Computed values

## Nb4Ru2CN [P-3m1]
PET-MAD-S 1.6 (machine-learned potential) results
G_H: 61.70 GPa
modulus of elasticity (Hill average): 170.0 GPa
elastic constant C11: 361.5 GPa
elastic constant C12: 117.6 GPa
elastic constant C13: 184.9 GPa
elastic constant C33: 404.8 GPa

## PbTiS3 (lead titanium sulfide) [P4mm]
GGA-PBEsol results
G_H: 13.45 GPa
modulus of elasticity (Hill average): 35.42 GPa
elastic constant C11: 82.32 GPa
elastic constant C12: 47.17 GPa
elastic constant C13: 28.66 GPa
elastic constant C33: 22.10 GPa

## zinc blende CdTe
GGA-PBEsol results
G_H: 14.07 GPa
modulus of elasticity (Hill average): 37.96 GPa
elastic constant C11: 53.22 GPa
elastic constant C12: 36.18 GPa
elastic constant C44: 19.69 GPa
experimental value: shear modulus = 14.2 GPa, Young's modulus = 36.52 GPa (cubic), C11 = 53.3 GPa (zinc blende), C12 = 36.5 GPa (cubic, single crystal, 300 K, ultrasonic or resonance frequency), C44 = 20.4 GPa (cubic)

## rhombohedral GeTe, external pressure of 4.5 GPa
PET-OMAD-S (machine-learned potential) results
remark: doubtful
G_H: 34.06 GPa
modulus of elasticity (Hill average): 88.86 GPa
elastic constant C11: 122.2 GPa
elastic constant C12: 40.00 GPa
elastic constant C13: 65.92 GPa
elastic constant C33: 93.93 GPa
experimental value: GeTe (R3m) at ambient pressure: shear modulus = 23.4 GPa (ultrasonic pulse-echo time of flight), Young's modulus = 50.9 GPa (resonant ultrasound spectroscopy at room temperature)

## intermetallic CoPtCuAl3 [P4mm]
PET-OMat-S (machine-learned potential) results
G_H: 37.66 GPa
modulus of elasticity (Hill average): 104.2 GPa
elastic constant C11: 158.1 GPa
elastic constant C12: 149.8 GPa
elastic constant C13: 136.9 GPa
elastic constant C33: 180.8 GPa

## Li2CaPbO4 (lithium calcium lead oxide) [I-42m]
MACE-MPA-0 (machine-learned potential) results
G_H: 18.90 GPa
modulus of elasticity (Hill average): 51.53 GPa
elastic constant C11: 178.3 GPa
elastic constant C12: 47.21 GPa
elastic constant C13: 44.48 GPa
elastic constant C33: 50.61 GPa

## delafossite YCuO2 [R-3m]
GGA-PBEsol results
remark: doubtful: it relaxed to a cell whose proportions differ from the given one's by over 8%
G_H: 35.22 GPa
modulus of elasticity (Hill average): 96.83 GPa
elastic constant C11: 189.8 GPa
elastic constant C12: 69.46 GPa
elastic constant C13: 96.31 GPa
elastic constant C33: 289.1 GPa

## rock-salt MgSe [Fm-3m]
GGA-PBEsol results
G_H: 44.53 GPa
modulus of elasticity (Hill average): 108.9 GPa
elastic constant C11: 127.8 GPa
elastic constant C12: 34.31 GPa
elastic constant C44: 43.11 GPa

## rock salt KI
GGA-PBEsol results
G_H: 6.11 GPa
modulus of elasticity (Hill average): 15.72 GPa
elastic constant C11: 29.67 GPa
elastic constant C12: 3.49 GPa
elastic constant C44: 3.47 GPa
Poisson's ratio (Hill): 0.285
experimental value: shear modulus = 6 GPa, Young's modulus = 14 GPa, C11 = 27.1 GPa (ultrasonic pulse technique), C12 = 4.3 GPa (rocksalt), C44 = 3.7 GPa (cubic, single crystal, 298 K), Poisson's ratio = 0.3

## ordered AlP0.5Sb0.5 [P3m1]
GGA-PBEsol results
G_H: 33.94 GPa
modulus of elasticity (Hill average): 86.80 GPa
elastic constant C11: 114.6 GPa
elastic constant C12: 44.15 GPa
elastic constant C13: 33.77 GPa

## defect chalcopyrite ZnAl2Te4
PET-OMAD-S (machine-learned potential) results
G_H: 20.31 GPa
modulus of elasticity (Hill average): 50.42 GPa
elastic constant C11: 49.05 GPa
elastic constant C12: 21.80 GPa
elastic constant C13: 24.97 GPa
elastic constant C33: 50.97 GPa

## antifluorite Na2Te
GGA-PBEsol results
G_H: 11.70 GPa
modulus of elasticity (Hill average): 29.45 GPa
elastic constant C11: 34.40 GPa
elastic constant C12: 13.27 GPa
elastic constant C44: 12.53 GPa